Computed values

crystal & space group & case & theory & work function [eV] & experiment \\
\hline
PtGe2 & Pnnm & (010) surface, 9.3 Å film & DFT (r2SCAN) & 4.77 & - \\
lithium zinc phosphide & - & (110) surface slab, thickness ≈ 8 Å, Hg substituted for the outermost Li & DFT (r2SCAN) & 5.01 & - \\
NaY2ScS4 & C2/m & (010) surface, 7.7 Å film & DFT-PBE & 2.83 & - \\
Ta$_{2}$NbN$_{3}$ & Imm2 & (010) surface plane, 9.0 Å thick film & DFT-PBEsol & 4.58 & - \\
CuAl$_{3}$ & C2/m & (010) surface plane, 8.4 Å thick film & DFT-PBE & 4.05 & - \\
ditantalum carbide & - & (10-10) surface slab, thickness ≈ 8 Å, Nb substituted for the outermost Ta & DFT-PBE & 3.10 & - \\
PtPdSi$_{2}$ & Pmn2$_{1}$ & (100) surface plane, 7.1 Å thick film & DFT-PBE & 4.83 & - \\
B2 nickel monoaluminide & - & (110) surface plane, 4.0 Å thick film & DFT (LDA) & 4.79 & work function = 4.81 eV (CsCl structure (B2), (110) face, photoemission low-energy cutoff) \\
TiAl$_{4}$ & Immm & (001) surface plane, 21.1 Å thick film & DFT (LDA) & 4.70 & - \\
Hf2V2CN3 & C2/m & (010) surface, 4.6 Å film & DFT (LDA) & 3.72 & - \\
RuIr & C2/m & (100) surface plane, 8.8 Å thick film & revPBE & 5.30 & - \\
Ni$_{3}$Al$_{4}$ & C2/m & (001) surface plane, 4.5 Å thick film & AM05 & 4.15 & - \\